{"compound": "Sn2SSe3", "space_group": "P3m1", "method": "B3LYP", "calculated minimum direct band gap [eV]": 2.049}
{"compound": "AlBN2", "space_group": "#160", "method": "LDA", "calculated band gap [eV]": 3.0}
{"compound": "Mg2SnGeO6", "space_group": "#8", "system": "ε_biax = -1% in the (100) plane", "method": "PET-OMat-S (machine-learned potential)", "volume [Å3/atom]": 12}
{"compound": "AlVO4", "space_group": "P63mc", "method": "SevenNet-l3i5 (machine-learned potential)", "frequency of the lowest Γ-point optical mode (negative values denote imaginary frequencies) [1/cm]": -34.51}
{"compound": "GaAl4P5", "space_group": "#8", "system": "ε_biax = -1% in the (001) plane", "method": "PBEsol", "CBM effective mass [m_e]": 0.33}
{"compound": "Au5CuSn6", "space_group": "#164", "method": "SevenNet-l3i5 (machine-learned potential)", "E_form [eV/atom]": -0.2}
{"compound": "Cd3Be3S5Se", "space_group": "Cm", "method": "PET-OMat-S (machine-learned potential)", "remark": "without LO-TO splitting", "maximum zone-center phonon frequency (no LO-TO splitting) [1/cm]": 568}
{"compound": "SnGe", "space_group": "#186", "method": "LDA", "remark": "doubtful", "N(E) within ~0.2 eV of EF [states/eV per atom]": 0.044}
{"compound": "ZrSe2", "space_group": "#141", "method": "HSE03", "calculated band gap [eV]": 0.3, "measured": "ZrSe2 (1T, P-3m1): band gap 1.1 eV"}
{"compound": "zincblende SiC", "method": "GW (G0W0 from PBE)", "calculated minimum direct band gap [eV]": 5.611, "measured": "smallest direct gap 6.0 eV (3C, 298 K)"}
{"compound": "NiAs-type MoN", "space_group": "P63/mmc", "system": "+0.75% biaxial strain in the (0001) plane", "method": "PBEsol", "a-axis lattice constant [Å]": 2.854, "lattice constant c [Å]": 5.615, "mass density [g/cm³]": 9.220, "⟨dNN⟩ [Å]": 2.165, "shortest N–neighbor distance in the first coordination shell [Å]": 2.165, "longest center-to-vertex distance in the N coordination polyhedron [Å]": 2.165, "measured": "unstrained MoN (hexagonal): density 9.18 g/cm³ (theoretical density)"}
{"compound": "Bi4S3Te3", "space_group": "#160", "method": "optB86b-vdW", "calculated minimum direct band gap [eV]": 0.320, "measured": "Bi2Te1.5S1.5 (alloy, R-3m): band gap 0.2 eV (ARPES at 10-80 K)"}
{"compound": "YF3", "space_group": "#225", "method": "WC", "volume [Å3/atom]": 10, "measured": "YF3 (Pnma): volume 11.95 Å³/atom (diffraction)"}
{"compound": "B1 LiCl", "system": "ε_biax = -2% in the (001) plane", "method": "PBE+D4", "frequency of the lowest Γ-point optical mode (negative values denote imaginary frequencies) [1/cm]": 150.1}
{"compound": "InGaO3", "space_group": "#8", "system": "uniaxially strained by -2.4% along [010]", "method": "r2SCAN", "calculated band gap [eV]": 1.7, "measured": "unstrained InGaO3 (β-Ga2O3 type, C2/m): band gap 3.3 eV (approximate)"}
{"compound": "GePbCSn", "space_group": "#25", "method": "PBE", "volume [Å3/atom]": 24}
{"compound": "15R-ZnS", "method": "PET-OMat-S+D3(BJ) (machine-learned potential)", "E_form [eV/atom]": -0.9, "measured": "ZnS (sphalerite, F-43m): formation enthalpy -202.9 kJ/mol (298 K)"}
{"compound": "Sc2O2Te", "space_group": "I4/mmm", "method": "PBE", "remark": "without LO-TO splitting", "maximum zone-center phonon frequency (no LO-TO splitting) [1/cm]": 538}
{"compound": "Si3C", "space_group": "#156", "method": "PBEsol", "a-axis lattice constant [Å]": 3.367, "lattice constant c [Å]": 5.918, "mass density [g/cm³]": 2.751, "⟨dNN⟩ [Å]": 2.022}
{"compound": "MgAuSn", "space_group": "#216", "system": "lattice fixed to that of MgCuSn", "method": "MS2", "N(E) within ~0.2 eV of EF [states/eV per atom]": 0.305, "mean magnitude of the group velocity on the Fermi surface [10⁵ m/s]": 11.04}
{"compound": "Ge2V2Te5", "space_group": "#164", "method": "LDA", "N(E) within ~0.2 eV of EF [states/eV per atom]": 0.865, "spin polarization near the Fermi level [%]": 95.26, "largest single-site spin moment (m_max) [μB]": 2.562}
{"compound": "ZrGe3Si2N8", "space_group": "#5", "system": "ε_biax = +3% in the (001) plane", "method": "PBEsol", "CBM effective mass [m_e]": 0.31}
{"compound": "BiGa2N3", "space_group": "#156", "method": "PBEsol", "remark": "doubtful: it includes the strain energy of another functional's geometry", "E_form [eV/atom]": 0.0}
{"compound": "rhombohedral Sb", "space_group": "#166", "system": "ε_biax = -0.5% in the (0001) plane", "method": "PBEsol", "a-axis lattice constant [Å]": 4.305, "lattice constant c [Å]": 11.11, "mass density [g/cm³]": 6.803, "⟨dNN⟩ [Å]": 2.925, "shortest Sb–neighbor distance in the first coordination shell [Å]": 2.925, "longest center-to-vertex distance in the Sb coordination polyhedron [Å]": 3.293, "measured": "unstrained Sb (A7, R-3m): a = 4.307, c = 11.273 Å (299 K); unstrained Sb (R-3m): density 6.62 g/cm³ (as-cast)"}